Simulation summary

Within r²SCAN, AgBiTi2O6 [R3] is found to have a net spin moment of 0.00 μB per atom. Ag2In2Te3S [#5] was studied in phonons at Γ and the response to a field (r2SCAN+rVV10), where its ε_static as supplied to AMSET equals 11.9 and its effective polar phonon energy equals 20 meV. Within r²SCAN, HfB2O5 [Pbcn] is found to have a high-frequency dielectric constant of 3.05, a lowest zone-center optical phonon frequency of 57 cm⁻¹ and a highest zone-centre phonon wavenumber with the longitudinal-optical (LO) correction of 1518 cm⁻¹. the CsGaSCl2 (110) surface [#71] was studied in r²SCAN, where its surface energy per unit area equals 0.07 J m⁻². Li2SnS3 [#12] was studied in r2SCAN+rVV10, where its atomic volume equals 18.0 Å3/atom. Experiment gives Li2SnS3 (C2/c) a volume of 18.06 Å³/atom (296 K, diffraction). Within Meep, on r2SCAN with the gap of HSE06, Li3In2GaTe6 [I-42d] is found to have a wire-grid polarizer extinction ratio at 248 nm of 44.5 dB and an optical transmission through the wire-grid polarizer (WGP) at 248 nm of 42 %. Within Boltzmann equation in PET-MAD, on a structure that the potential relaxed and DFT didn't, Cu3Au3Ta2Te8 [#160] (temperature: 300) is found to have a mean lattice thermal conductivity κL at 300 K (BTE, machine learning potential) of 2.02 W/(m·K), an isotopically pure mean κL at 300 K (MLIP, BTE) of 2.03 W/(m·K), an avg. phonon linewidth/frequency (300 K, BTE, ML potential) of 3.17 %, a MLIP-BTE fraction of phonon thermal conductivity arising from intermode tunneling at 300 K of 3.16 %, a 4ph share of the total scattering rate of heat-carrying phonons at 300 K (phonon BTE with an ML potential) of 11.5 % and a cutoff MFP giving half of the total lattice thermal conductivity at 300 K by the BTE with a machine-learned force field of 134.5 nm. Within r2SCAN's bands fitted to HSE06's (with spin-orbit coupling), Sn2SeS [#31] (temperature: 900, bands: hse06, carriers: holes, doping: 19) is found to have a band-gap energy of the bands employed, from HSE06 with spin-orbit coupling (SOC) of 1.14 eV. PbInSeI [#11] was studied in HSE06, where its computed energy gap equals 0.68 eV. Pd2CuZn2Al [#26] was studied in r²SCAN, where its formation energy per atom equals -0.51 eV per atom. Ag3Ru4Te8SeCl [#6] was studied in r²SCAN, where its calculated density equals 7.93 g/cm³, its signed distance to the hull of all other phases (positive above) equals 90 meV/atom, its cohesive energy equals 3.58 eV per atom and its D(EF) equals 0.07 per eV per atom. Within r²SCAN, Pd8AuGe2 [C2/m] is found to have a λ⟨ω²⟩ (r2SCAN) of 40 meV² and an ω_log (r2SCAN) of 10.7 meV. Within HSE06, LiYMgMoN4 [#7] is found to have a computed smallest direct band-gap energy Eg,dir of 3.81 eV and a computed band gap in the presence of spin-orbit coupling of 3.61 eV. Within r²SCAN, the TlAgZn2As2S6 (011) surface [#23] is found to have an ionization energy of 5.61 eV. Sc2Te2Se [R-3m] (gap: HSE06, wavelength: 193, period: 100, width: 30, height: 150) was studied in r2SCAN+rVV10 with the gap of HSE06, with independent particles, where its real part of the film's complex refractive index at 193 nm equals 1.76 and its extinction coefficient k of the film at 193 nm equals 1.24. ScZr2C3 [#12] was studied in phonons alone in r2SCAN, at 300 K, where its conduction-electron mean free path at 300 K calculated with r2SCAN plus any correction for spin-orbit interaction equals 12.7 nm and its electron-phonon resistivity ρe-ph at T = 300 K equals 10.18 μΩ cm. PdPtS2 [#84] (temperature: 300) was studied in r²SCAN, where its lattice thermal conductivity along the c axis at 300 K (BTE, r2SCAN) equals 24.05 W/(m·K). Within r2SCAN+rVV10, K2MgSiTe4 [#121] is found to have a calculated density of 4.13 g/cm³, a signed distance to the hull of all other phases (positive above) of -30 meV/atom and a cohesive energy of 3.19 eV per atom. MnCoNi6 [#123] was studied in r²SCAN, where its max. atomic moment equals 3.59 μB, its magnetisation μ0M equals 1.35 T, its absolute DOS spin polarization at EF equals 64 % and its energy advantage of parallel spin alignment over the best alternative arrangement equals 45 meV per magnetic atom. rock-salt CdS [Fm-3m] was studied in HSE06, where its computed smallest direct band-gap energy Eg,dir equals 2.77 eV. Experiment gives CdS (P63mc) a band gap of 2.4 eV (295 K). V2O5 [#191] was studied in HSE06, where its formation energy per atom equals -2.13 eV per atom. In experiments on V2O5 (Pmmn), the formation enthalpy is -1550 kJ/mol (298 K, Kubaschewski thermochemical tables). Within r2SCAN+rVV10, Ti2TeO6 [#5] is found to have a calculated density of 4.79 g/cm³, a signed distance to the hull of all other phases (positive above) of 48 meV/atom and a cohesive energy of 5.86 eV per atom. Within r²SCAN, BaWO3F2 [#6] is found to have an atomic volume of 16.7 Å3/atom. Within Boltzmann equation in r2SCAN, Au3InO6 [#12] is found to have a r2SCAN BTE coherent share of κ_lat at 300 K of 17.61 %, a κL,max/κL,min at 300 K (r2SCAN, BTE) of 2.85, a minimum over directions of the lattice thermal conductivity κl at 300 K from r2SCAN Boltzmann transport of 1.16 W/(m·K), an average phonon linewidth-to-frequency ratio at 300 K from the Boltzmann transport equation with r2SCAN of 4.32 % and an average lattice thermal conductivity at 300 K from the Boltzmann transport equation with r2SCAN of 2.57 W/(m·K). BaLa2O4 [#62] was studied in r²SCAN, where its K0 equals 88 GPa. Within HSEsol, Rh2GeSiTe2 [#4] is found to have a computed smallest direct band-gap energy Eg,dir of 1.23 eV and a calculated density of 8.26 g/cm³. NaGdTi2O6 [#63] was studied in r²SCAN, where its net spin moment equals 0.00 μB per atom. Within Boltzmann equation in r2SCAN, Ag4CdSi2Te7 [#5] (temperature: 300) is found to have an average lattice thermal conductivity at 300 K from the Boltzmann transport equation with r2SCAN of 0.63 W/(m·K), a minimum over directions of the lattice thermal conductivity κl at 300 K from r2SCAN Boltzmann transport of 0.60 W/(m·K), a κL,max/κL,min at 300 K (r2SCAN, BTE) of 1.11, an average phonon linewidth-to-frequency ratio at 300 K from the Boltzmann transport equation with r2SCAN of 5.81 % and a r2SCAN BTE coherent share of κ_lat at 300 K of 18.69 %. Within r²SCAN, La2CoIrB2 [#4] is found to have a calculated density of 8.43 g/cm³, a signed distance to the hull of all other phases (positive above) of 58 meV/atom, a cohesive energy of 5.90 eV per atom and a D(EF) of 0.26 per eV per atom. NiZnAl4 [#125] was studied in r²SCAN, where its atomic volume equals 14.6 Å3/atom. Gd2Mo3O12 [#15] was studied in r²SCAN (remark: the magnetic order is undecided), where its net spin moment equals 0.82 μB per atom. Within HSE06, CaBe2Sb2 [#12] is found to have a formation energy per atom of -0.38 eV per atom.